Computed values

Compound & Space group & Case & Functional & Remark & Result & measured \\
\hline
CsTl$_{3}$Cd$_{2}$Ti$_{2}$O$_{8}$ & P$\bar{4}$ & - & r2SCAN meta-GGA & - & volume per atom 18.6 Å³/atom & - \\
LaHCl2 & R3m & sheet, 1 layer & HSE06+D3 & - & geometric thickness (center to center of the outermost atoms) 3.545 Å; a 4.029 Å & - \\
Ga$_{2}$TeS & - & $\mathrm{S_{Te}}$[0] defect in a sheet, 32-atom supercell & N12 & doubtful & ionisation energy 5.36 eV & - \\
Sc$_{2}$Pt$_{4}$SiGe & Amm2 & - & GGA-PBEsol & - & bulk modulus 185 GPa & - \\
AgIn$_{3}$P$_{2}$Te$_{2}$ & P$\bar{4}$m2 & $\mathrm{Sb_{In}}$ defect (next to 2 P and 2 Te), 1/12 substitution & r2SCAN meta-GGA & - & a 4.344 Å; unit-cell edge length c 12.73 Å; avg. dopant–NN distance (4 neighbors) 2.844 Å; ΔV$_{atom}$/V$_{atom}$ 1.327 % & - \\
Co & P6/mmm & (0001) surface, 8.0 Å film & HISS & doubtful: the cells may be in different spin or electronic states, so their differences needn't come from the stated change & magnetic moment 1.93 Bohr magnetons per atom & - \\
KTlCdSnTe4 & I222 & - & HISS & - & calculated energy gap 2.00 eV & - \\
Li2RuBr6 & P-31m & sheet, 2 layers & r²SCAN+D3(BJ) & - & ionisation energy 6.49 eV & - \\
In$_{2}$Ga$_{2}$BAs$_{5}$ & I$\bar{4}$m2 & (100) facet, film thickness 5.9 Å & PET-MAD-S 1.6+D3(BJ) (machine-learned potential) & - & surface energy 0.79 J/m^2 & - \\
Bi$_{2}$MoO$_{6}$ & C2/m & - & DFT-LDA & - & calculated energy gap 1.45 eV & Bi2MoO6 (orthorhombic Aurivillius, Pca21): band gap = 2.54 eV (powder, UV-vis diffuse reflectance) \\
Nb$_{3}$Ru$_{5}$B$_{2}$ & P4/mbm & $\mathrm{P_{B}}$ defect, 1/8 substitution & optPBE-vdW & - & DOS within ~0.4 eV of E$_{F}$ 0.477 states/eV per atom & - \\
Cd$_{3}$SSe$_{2}$ & P6$_{3}$mc & (10$\bar{1}$0) facet, film thickness 7.3 Å & HSEsol & - & electron affinity 4.14 eV & - \\